First-principles data

MnPt3O6 [Cmmm, #65] / r2SCAN+rVV10 (remark: not the ground state) / magnetization M: 0.5 μB/atom
CaC2 [I4/mmm, #139], (001) in-plane biaxial strain of +4.5% / AM05 / orientationally averaged effective hole mass (harmonic average): 1.994 m0 / E(ε) − E(0): 19.79 meV/atom / mean in-plane stress (negative in compression): 4.184 GPa
CsRb2ReO4 [P-42c, #112] / SevenNet-0 (machine-learned potential) / maximum zone-centre phonon frequency ω_max of the modelled cell: 736.4 cm^-1 / total energy with respect to the I-4-ordered phase: 3.874 meV/atom
SnSi4CGe4 [I-4m2, #119] / r²SCAN / heat of formation: 0.3 eV per atom
KCrSe2 [R-3m, #166] / WC / maximum site-projected spin moment: 2.810 μB / MAE (positive for easy axis): 0.011 meV/atom / Ku: 0.077 MJ/m³ / orbital magnetic moment of the most magnetic element: -0.001 μB
CaF2 [P6_3/mmc, #194], at p = 4 GPa / DD-RSH-CAM / theoretical band gap: 11.9 eV [measured: CaF2 (fluorite, Fm-3m) at ambient pressure: band gap 12.0 eV]
NbPt3Se6Te2 [P3m1] / rev-vdW-DF2 / heat of formation: -0.4 eV per atom
BaSrMnZn2As2O2 [I4mm, #107], (001) plane strained biaxially by +1%, remaining dimensions unchanged / PBEsol+DMFT / maximum PM-phase persistent d-shell moment: 4.674 μB / maximum instantaneous local moment of a d shell: 4.706 μB
Pt2NiCu2Al5 [Cm, #8] / HSEsol / density of states within about 0.2 eV of the Fermi energy: 0.222 states/eV per atom
Hf4AlC2Se [P-6m2, #187] / PBEsol / heat of formation: -1.0 eV per atom
Nb [Fd-3m, #227] / SevenNet-l3i5 (machine-learned potential) / longitudinal sound speed in the polycrystalline material: 5.410 km/s / polycrystalline shear wave velocity: 2.082 km/s / Debye temperature ΘD from the average sound velocity: 263.1 K [measured: Nb (Im-3m): longitudinal speed of sound 4.986 km/s (298 K, quasi-isotropic), transverse speed of sound 2.1 km/s (polycrystal, 293 K), Debye temperature 275 K (compiled low-temperature limit)]
TaC [P-62m, #189], (10-10) in-plane biaxial strain of -2% / r²SCAN / density of states within about 0.2 eV of the Fermi energy: 0.578 states/eV per atom / E(ε) − E(0): 8.242 meV/atom / mean in-plane stress (negative in compression): -6.319 GPa
GdCu2P2 [I4/mmm] / SevenNet-l3i5 (machine-learned potential) / atomic volume: 16 Å3/atom
ScHfCoNi [F-43m, #216] / TASK / density of states within about 0.2 eV of the Fermi energy: 0.718 states/eV per atom / average Fermi velocity: 4.773 10⁵ m/s
NiAg2Al3 [P3m1, #156] / MACE-MPA-0 (machine-learned potential) / Hill-averaged shear modulus GH: 29.42 GPa / Young's modulus E in the Hill approximation: 79.56 GPa / elastic modulus C11: 127.3 GPa / elastic modulus C12: 71.32 GPa / elastic modulus C13: 63.87 GPa / elastic modulus C33: 156.5 GPa
GeGa2S4 [C2/m, #12] / PET-MAD-S 1.6 (machine-learned potential) / Hill-averaged shear modulus GH: 22.08 GPa / Young's modulus E in the Hill approximation: 48.15 GPa / polycrystalline Poisson's ratio ν (Hill average): 0.090 / longitudinal sound speed in the polycrystalline material: 3.599 km/s / polycrystalline shear wave velocity: 2.415 km/s / Debye temperature ΘD from the average sound velocity: 283.2 K
Ta2Co6B [Fm-3m], no spin / PBEsol / atomic volume: 11 Å3/atom
Rb2N2F [C2/m, #12], +2.4% [001]/[010] shear strain / PBEsol / density of states within about 0.2 eV of the Fermi energy: 0.477 states/eV per atom / E(ε) − E(0): 0.480 meV/atom / shearing stress (τ): 0.303 GPa
Cu2AuSn [P4/mmm, #123] / PBEsol / atomic volume: 15 Å3/atom
B2 MnPd [Pm-3m], -2.4% biaxial strain in the (001) plane / WC (remark: not the ground state) / magnetization M: 2.2 μB/atom
CsAuC2 [P4_2/mmc, #131] / r²SCAN / density: 4.927 g/cm^3 / mean nearest-neighbour distance: 1.980 Å / lattice parameter a: 5.181 Å / lattice parameter c: 8.886 Å
hexagonal HgO, (10-10) plane strained biaxially by +1.5%, remaining dimensions unchanged / vdW-DF-C09 (remark: doubtful) / orientationally averaged effective hole mass (harmonic average): 1.219 m0
AsS [Fm-3m, #225] / rev-vdW-DF2 / heat of formation: 0.1 eV per atom [measured: As4S4 (P21/c): formation enthalpy -138.1 kJ/mol (298 K)]
ordered Ti2Zn0.5Cd0.5 [Pmmn, #59] / PBEsol / K0: 107 GPa